First-principles data

[r2SCANh] MgBeSn2P4 (I-4, No. 82): net spin moment = 0.0 μ_B/atom
[r2SCAN meta-GGA] MnTi3Se6 (R-3, No. 148): modulus of rigidity (G) = 37 GPa, Young's modulus E = 89 GPa
[HSE06, on the structure from r2SCAN+U, of the electrons alone, at long wavelengths] Ni2Mn3O8 (C2/m, No. 12): optical anisotropy Δn = 0.382, optical refractive index = 2.486
[r2SCAN+rVV10] La3Mg7In4 (Immm, No. 71): net spin moment = 0.0 μ_B/atom
[r2SCAN meta-GGA] hexagonal WC (P-6m2, No. 187): line resistivity at 8 nm linewidth and 300 K (square cross-section, r2SCAN) = 39.6 μΩ·cm
[r2SCAN meta-GGA] half-Heusler TiPtGe (F-43m, No. 216): K_0 = 167 GPa
[r2SCAN+rVV10] Mg2ZnSe2S (Cmc21): formation energy per atom = -1.3 eV per atom
[r2SCAN meta-GGA] Na5UO5 (C2/m): formation energy per atom = -2.3 eV per atom
[r2SCAN+rVV10] Au3Tl2Te2 (I2_13, No. 199): majority-minus-minority spin polarisation of the current = 0.00 %, v_F (rms) = 6.62 10⁵ m/s, minimum plasma energy ħω_p over all directions = 3.22 eV, resistivity–MFP product = 32.9 10⁻¹⁶ Ω m², ρλ figure of merit along the optimum axis = 32.9 10⁻¹⁶ Ω m², product of bulk resistivity and mean free path along the least favourable axis = 32.9 10⁻¹⁶ Ω m²
[HSE06 hybrid DFT] BeAl2SiN4 (Pc, No. 7), temperature: 300: phonon thermal conductivity κ_ph at 300 K in the best heat-conducting direction, calculated with HSE06 = 127.99 W/(m K), average lattice thermal conductivity without isotope scattering at 300 K from the Boltzmann transport equation using HSE06 = 120.81 W/(m K), relative weight of the four-phonon channel in the scattering of phonons that carry heat, from HSE06-based Boltzmann transport at 300 K = 1.5 %, cutoff MFP giving half of the total lattice thermal conductivity at 300 K by the BTE with the HSE06 hybrid functional = 249.0 nm, lattice thermal conductivity κ_a at 300 K (Boltzmann transport, HSE06 hybrid functional) = 127.31 W/(m K), κ_ph,b (300 K, HSE06 BTE) = 105.02 W/(m K)
[r2SCAN meta-GGA] V6CoNi (Pm-3, No. 200): formation energy per atom = -0.2 eV per atom
[DFT (PBEsol)] perovskite SrCeO3 (remark: without LO-TO splitting): top zone-centre optical mode = 646 1/cm
[r2SCAN+rVV10] LiBi4Nb3O14 (C2/c, No. 15), (112) surface plane: ionisation energy = 6.3 eV
[r2SCAN meta-GGA] Ti3Nb2Mo (P2_1/m, No. 11): formation energy per atom = 0.0 eV per atom
[r2SCAN+DMFT at 600 K with J = 1.1 eV and a fixed double counting] MnOs (Pmma, No. 51), j: 1.1, double counting: fixed, bands: r2scan, kelvin: 600: relative change in resistivity for a tenfold reduction in the assumed scattering rate = 6 %, DMFT-calculated S²/ρ in the PM phase at 600 K = 0.0 μW/(cm K²), κ_e(600 K) from paramagnetic DMFT = 16.8 W/(m K)
[r2SCAN meta-GGA] DyFe2SiC (Cmcm) (remark: 4f moments left out): maximum local moment m_max = 1.83 μ_B, μ_0M_s = 0.00 T, absolute value of the spin polarization at E_F = 0.00 %, lowest energy among non-FM spin configurations, referenced to FM = -115 meV per magnetic atom
[r2SCAN+D4] SiS (Cmc2_1, No. 36), (010) surface plane: ionisation energy = 5.2 eV
[anisotropic Eliashberg theory in r2SCAN] pyrite-type CuSe2: anisotropic Eliashberg T_c (r2SCAN) = 2.1 K; vs measured: superconducting temperature = 2.4 K (by resistivity and specific heat, on a single crystal)
[r2SCAN meta-GGA] TmCoSi2 (Cmcm, No. 63): formation energy per atom = -0.8 eV per atom
[r2SCAN meta-GGA] K2Ti2O5 (C2/m, No. 12): optical dielectric constant calculated with r2SCAN = 3.35
[HSE06 hybrid DFT] X1-La2SiO5: calculated band gap = 6.2 eV; vs measured: optical gap = 4.94 eV (undoped, indirect Tauc plot, diffuse reflectance)
[AMSET without the carriers' screening of phonons (r2SCAN's bands fitted to HSE06's, with spin-orbit coupling)] ZnBe3Te4 (P-43m, No. 215): polar optical phonon (POP) fraction of intrinsic electron scattering at 600 K = 92 %, best-to-worst-axis S²σ ratio at 600 K from AMSET, at the electron concentration that maximizes the best-axis S²σ = 1.0, (S²σ)_max along the best-performing axis (n-type, T = 600 K, AMSET) = 37.3 μW/(cm K²), electrical conductivity σ calculated with AMSET for 10¹⁹ cm⁻³ electron doping at 600 K = 59 S/cm, μ_e (n = 10¹⁹ cm⁻³, 600 K, AMSET) = 37 cm²/Vs
[r2SCAN+rVV10] half-Heusler TiPdSn (F-43m, No. 216), (100) surface plane: surface energy = 1.9 J m-2
[Boltzmann equation in r2SCAN] LaGaOSe2 (Pca21), temperature: 300, grain: 1: κ_l,avg (300 K, phonon BTE, r2SCAN) = 3.93 W/(m K), lattice thermal conductivity along the least conductive direction at 300 K (BTE, r2SCAN) = 2.07 W/(m K), ratio of largest to smallest principal lattice thermal conductivity at 300 K from the phonon Boltzmann equation at the r²SCAN level = 2.53, ⟨Γ/ω⟩ (phonon BTE, r2SCAN, 300 K) = 1.57 %, proportion of κ_L due to wave-like phonon tunnelling at 300 K (Boltzmann equation, r2SCAN) = 4.22 %, average lattice thermal conductivity at 300 K for a grain size of 1 nm (BTE, r2SCAN) = 0.544 W/(m K)